We ran HSE06@PBE on SnHgRb2Te4 [I-42m, #121] and found that its calculated band-gap energy is 1.16 eV. When CsClF6 [R-3m] (+1% uniaxial strain along [11-20]) is calculated with HSE, the calculated band-gap energy is 4.64 eV. When Ga2Na2O2SSe [Pm, #6] (+2% biaxial strain in the (001) plane, other dimensions held) is calculated with evGW0@r²SCAN, the calculated band-gap energy is 4.44 eV. We ran GGA-PBEsol on AlP (aluminium phosphide) [P4_2/mnm, #136] and found that its calculated band-gap energy is 1.67 eV. Experimentally, AlP (F-43m) has a band gap of 2.42 eV (298 K). We ran HSE03 on Rh4Pt3Ir [R-3m, #166] (at 3 GPa) and found that its calculated band-gap energy is 0.00 eV. When CuMgTeF [P4/nmm, #129] is calculated with HISS+SOC, the calculated band-gap energy is 1.06 eV. When RhCoLa [Imma, #74] (on the lattice of LaIrRh) is calculated with GGA-PBEsol, the calculated band-gap energy is 0.00 eV. When MoNbVP3 [R3, #146] (-1.6% biaxial strain in the (0001) plane) is calculated with HSE, the calculated band-gap energy is 0.00 eV. When NbZr3Si2C2 [P3m1, #156] is calculated with revTPSS, the calculated band-gap energy is 0.00 eV. We ran PBE0 on Hf2SiS6 [P-31m, #162] and found that its calculated band-gap energy is 1.85 eV. We ran HISS on Ir2Ti2Y [Fmmm, #69] and found that its calculated band-gap energy is 0.00 eV. When WNb [Cmmm, #65] (at 2.5 GPa) is calculated with GGA-PBEsol, the calculated band-gap energy is 0.00 eV. We ran DFT-LDA on alpha-PbO2-type stannic oxide [Pbcn, #60] (+2.4% biaxial strain in the (001) plane) and found that its calculated band-gap energy is 1.12 eV. Experiment gives SnO2 (Pbcn) a band gap of 3.74 eV (film, optical transmission). We ran RS-DDH on AgNCO [Cmcm] (+1.6% biaxial strain in the (010) plane, other dimensions held) and found that its calculated band-gap energy is 4.12 eV. As measured, unstrained AgNCO (Cmcm) has an optical gap of 4.0 eV (optical). When Au4Hf [I4/m, #87] (+1% uniaxial strain along [001]) is calculated with DFT-LDA, the calculated band-gap energy is 0.00 eV. We ran SOGGA11-X on Al3BP4 [P6_3mc, #186] and found that its calculated band-gap energy is 3.46 eV. We ran LAK on Ba2SiO4 (dibarium silicate) [I4/mmm, #139] and found that its calculated band-gap energy is 3.43 eV. We ran B3LYP+SOC on kiddcreekite WSnCu6S8 and found that its calculated band-gap energy is 1.87 eV. When CuZnSrGe2 [I-4m2, #119] is calculated with revTPSS, the calculated band-gap energy is 0.00 eV. When Al3InBa [F222, #22] is calculated with rev-vdW-DF2, the calculated band-gap energy is 0.00 eV. We ran r²SCAN+rVV10 on TaLaBa2O6 [Fm-3m, #225] and found that its calculated band-gap energy is 4.06 eV. When zincblende gallium(III) antimonide (+1.5% shear strain between [110] and [001]) is calculated with PBE0, the calculated band-gap energy is 1.30 eV. Experimentally, unstrained GaSb (sphalerite, F-43m) has a band gap of 0.72 eV (at Γ). We ran LDA (VWN) on montroydite (mercury oxide) [Pnma, #62] (+2% biaxial strain in the (001) plane) and found that its calculated band-gap energy is 1.28 eV. Experimentally, unstrained HgO (Pnma) has a band gap of 2.2 eV (at an unstated temperature). We ran HSE on AlTa2C MAX phase [P6_3/mmc, #194] (-3% biaxial strain in the (11-20) plane) and found that its calculated band-gap energy is 0.00 eV. Experimentally, unstrained AlTa2C (211 MAX phase, P63/mmc) has a band gap of 0 eV (a metal, no gap). We ran TASK on La2BaSe3 [P-3m1, #164] (+1.2% shear strain between [11-20] and [0001]) and found that its calculated band-gap energy is 0.00 eV. We ran HSEsol+SOC on Ru5Ta [P4/mmm, #123] (on the lattice of TaCu5) and found that its calculated band-gap energy is 0.00 eV. We ran HISS on La4Mg3Ca3 [P2/m, #10] and found that its calculated band-gap energy is 0.00 eV. We ran HSEsol+SOC on Zn4LuMg2 [I4/mmm, #139] and found that its calculated band-gap energy is 0.00 eV. When DyPdBi [F-43m] is calculated with PBEsol+U+SOC (remark: not the ground state), the calculated band-gap energy is 0.00 eV. When thortveitite (Sc2Si2O7) [C2/m] (+2.4% biaxial strain in the (001) plane, other dimensions held) is calculated with DFT-LDA, the calculated band-gap energy is 4.03 eV. We ran HSE on Ru2BaC2 [I4/mmm, #139] (on the lattice of BaFe2C2) and found that its calculated band-gap energy is 0.00 eV. We ran RS-DDH+SOC on ZrAg2TeO6 [R3, #146] and found that its calculated band-gap energy is 3.13 eV.